crystal	symmetry	system	method	result	expt.
Li₇TaO₆	R3	-	r2SCAN meta-GGA	formation enthalpy -2.38 eV per atom	-
FeSb	P6₃/mmc	-	DFT (PBE)	theoretical density 8.32 g/cm³; energy relative to competing phases 24 meV per atom; cohesive energy (E_coh) 3.79 eV per atom; DOS(E_F) 0.72 per eV per atom	density 8.05 g/cm³ (hexagonal, X-ray diffraction)
chalcopyrite CdGeAs₂	I-42d	-	DFT (PBEsol)	magnetic moment per atom 0.00 Bohr magnetons per atom	-
TlAgS	Pnma	-	r2SCAN+rVV10	cell volume per atom 22.2 Å³/atom	-
2H-CuScO2	P63/mmc	-	HSE06 hybrid DFT	formation enthalpy -2.53 eV per atom	-
NbO	P-6m2	-	DFT (PBE)	G 82.7 GPa; modulus of elasticity 223 GPa	-
CaB₂Se₄	Cccm	-	r2SCAN+rVV10	theoretical density 4.33 g/cm³; energy relative to competing phases 32 meV per atom; cohesive energy (E_coh) 4.44 eV per atom	-
Pb(AsF₆)F	P-1	-	r2SCAN+rVV10	mean Li half-cell voltage on discharge to 1.5 V 3.23 V; lithium storage capacity with a lower cutoff voltage of 1.5 V 452 mAh/g; relative volume change upon reaction with lithium down to 1.5 V 45 %	-
LaAl	Pm-3m	-	r2SCAN meta-GGA	magnetic moment per atom 0.00 Bohr magnetons per atom	-
BaCrIr₅P₂	P4/mmm	-	r2SCAN meta-GGA	theoretical density 13.16 g/cm³; cohesive energy (E_coh) 5.96 eV per atom; DOS(E_F) 0.48 per eV per atom	-
U₂Hf₆N₇	Fm-3m	-	r2SCAN meta-GGA	cell volume per atom 13.1 Å³/atom	-
K₂AuSb	Cmcm	-	HSE06 hybrid DFT	formation enthalpy -0.56 eV per atom	-
ZnMn₂O₃	Cmc2₁	-	r2SCAN meta-GGA	cell volume per atom 12.6 Å³/atom	-
Cs2Cr2Cl3F3	Cc	-	r2SCAN+U+rVV10	magnetic moment per atom 0.00 Bohr magnetons per atom	-
Ce₂NiGe₆	C2/m	-	r2SCAN meta-GGA	magnetic moment per atom 0.00 Bohr magnetons per atom	-
Sr₄AuN₂I	R-3m	-	r2SCAN meta-GGA	magnetic moment per atom 0.00 Bohr magnetons per atom	-
Th2S3-type Ti2O3	Pnma	-	r2SCAN meta-GGA	theoretical density 5.30 g/cm³; energy relative to competing phases -21 meV per atom; cohesive energy (E_coh) 6.74 eV per atom	Ti2O3 (R-3c): cohesive energy 6.7 eV per atom (heat of atomization of crystalline solid); Ti2O3 (trigonal, R-3c): density 4.6 g/cm³
LaCu₂O₄	C2/c	-	r2SCAN meta-GGA	theoretical density 6.51 g/cm³; energy relative to competing phases -17 meV per atom	-
InVF₆	Imma	-	r2SCAN+U	calculated band-gap energy 1.76 eV	-
LiMgAuSn	F-43m	no spin	r2SCAN meta-GGA	G 20 GPa; modulus of elasticity 54 GPa	-
LiOH·H₂O	Pm	species: H2O, start: crystal	r2SCAN+D4	relative mass loss Δm/m_0 for the first H₂O release step 42.9 %	-
CaGdAu₂	Fm-3m	-	r2SCAN meta-GGA	max. atomic moment 7.14 μB; magnetization 0.00 T; magnitude of the spin polarization at the Fermi level 0.0 %; energy of the lowest non-ferromagnetic order relative to the ferromagnetic state -12 meV per magnetic atom	-
BiXeF₇	P2₁/m	-	r2SCAN meta-GGA	magnetic moment per atom 0.00 Bohr magnetons per atom	-
LaScO₃	R3c	-	r2SCAN meta-GGA	calculated band-gap energy 4.69 eV	LaScO3 (Pnma): band gap 6.0 eV (onset of optical conductivity)
Mn₂Co₄GaAs	P4/mmm	-	r2SCAN meta-GGA	max. atomic moment 3.20 μB; magnetization 1.27 T; magnitude of the spin polarization at the Fermi level 75 %; energy of the lowest non-ferromagnetic order relative to the ferromagnetic state 171 meV per magnetic atom	-
Co₂F₇	C2/c	-	r2SCAN+U	formation enthalpy -1.88 eV per atom	-
Y₂ScO₃Cl₃	Cmme	-	HSE06 hybrid DFT	calculated smallest direct band-gap energy E_g,dir 5.68 eV	-
CuCd₂InSe₄	I-4	-	HSE06 hybrid DFT	calculated band-gap energy 1.02 eV	CuCd2InSe4 (alloy, F-43m): band gap 1.05 eV
Gd₂MgCu	Fm-3m	-	DFT (PBE)	cell volume per atom 24.8 Å³/atom	-
Cs2HfF6	P-3m1	-	DFT (PBE)	magnetic moment per atom 0.00 Bohr magnetons per atom	-
Pd₂Sb	Pnma	-	r2SCAN meta-GGA	G 33 GPa; modulus of elasticity 90 GPa	-
K2NiPtF6	Fm-3m	-	DFT (PBE)	max. atomic moment 1.38 μB; magnetization 0.00 T	-